Computed values

According to SevenNet-0 (machine-learned potential), Co1 Ni2 Pt1 Si4 in Pm (biaxially strained by +2.4% in the (001) plane) has a cell volume per atom of 13 Å³/atom.
Measurements on Pt (Fm-3m) find a volume of 15.08 Å³/atom (diffraction). At the r2SCAN level, Pt shows a cell volume per atom of 15 Å³/atom.
At the r2SCAN level, Co9 Ta1 Ti1 W1 in P3m1 (-1.2% [0001] uniaxial strain) shows a cell volume per atom of 11 Å³/atom.
Experiment gives Ni1 Sb1 (P63/mmc) a volume of 17.22 Å³/atom (diffraction). According to PW91, Ni1 Sb1 in F-43m has a cell volume per atom of 23 Å³/atom.
At the PBE+D3(BJ) level, Al2SeS in R3m shows a cell volume per atom of 23 Å³/atom.
According to PBEsol, CuIn in P4/mmm (started as Cmmm) has a cell volume per atom of 17 Å³/atom.
According to PBE, Al1 In1 N3 Sc1 in P2₁ has a cell volume per atom of 14 Å³/atom.
According to PBE+U, O12 Re1 V6 in R-3 has a cell volume per atom of 11 Å³/atom.
At the PBEsol level, Ge1 O6 Si2 in C222 (biaxially strained by -0.8% in the (001) plane) shows a cell volume per atom of 15 Å³/atom.
At the Stillinger-Weber (force field) level, ordered CdS₀.₂₅Se₀.₇₅ in Cm (+3% [010] uniaxial strain) shows a cell volume per atom of 27 Å³/atom.
In experiments on TiS (P63/mmc), the volume is 15.18 Å³/atom (diffraction). According to PBEsol, TiS in P63/mmc has a cell volume per atom of 14 Å³/atom.
When LiV2O4 (Fd-3m) is measured, the volume is 10.00 Å³/atom (295 K, diffraction). At the MACE-MPA-0 (machine-learned potential) level, LiV2O4 in P21/m shows a cell volume per atom of 12 Å³/atom.
According to PBEsol+D3, As3 Ga6 P1 Sb2 in Pmm2 has a cell volume per atom of 24 Å³/atom.
In experiments on unstrained Cd1 Te1 (F-43m), the volume is 34.01 Å³/atom (diffraction). According to bond-order (force field), Cd1 Te1 (+1% [111] uniaxial strain) has a cell volume per atom of 34 Å³/atom.
According to PET-OMat-S (machine-learned potential), ordered SnSe₀.₅Te₀.₅ in R-3m (+4.5% [1-100] uniaxial strain) has a cell volume per atom of 31 Å³/atom.
At the PBE+D3(BJ) level, Br6 Sc1 V1 in P-31m shows a cell volume per atom of 29 Å³/atom.
In the lab, NiAl (Pm-3m) shows a volume of 11.96 Å³/atom (diffraction). According to r2SCAN, beta-NiAl has a cell volume per atom of 12 Å³/atom.
According to rigid-ion Morse (force field), BaFe2TiO6 in R3 (+2% uniaxial strain along [0001]) has a cell volume per atom of 12 Å³/atom.
According to LDA, Ge2Si3 in R-3m (+1.5% biaxial strain in the (11-20) plane) has a cell volume per atom of 21 Å³/atom.
According to PBEsol, C1 Ge7 Pb2 Si6 in P3m1 (P = 1 GPa) has a cell volume per atom of 22 Å³/atom.
At the WC level, ordered Ga₀.₅Al₀.₅As₀.₅Sb₀.₅ in P3m1 shows a cell volume per atom of 26 Å³/atom.
According to SCAN, ordered Zn₀.₅Cd₀.₅O in P4/mmm (biaxially strained by +1.2% in the (100) plane) has a cell volume per atom of 12 Å³/atom.
Experiment gives unstrained GaP (F-43m) a volume of 20.24 Å³/atom (diffraction). According to PBE, 2H-GaP (biaxially strained by -1% in the (0001) plane) has a cell volume per atom of 21 Å³/atom.
Measurements on unstrained Hf1 O2 (P21/c) find a volume of 11.53 Å³/atom (diffraction). According to PET-OMAD-S (machine-learned potential), Hf1 O2 in C2/m (biaxially strained by +1.6% in the (100) plane) has a cell volume per atom of 15 Å³/atom.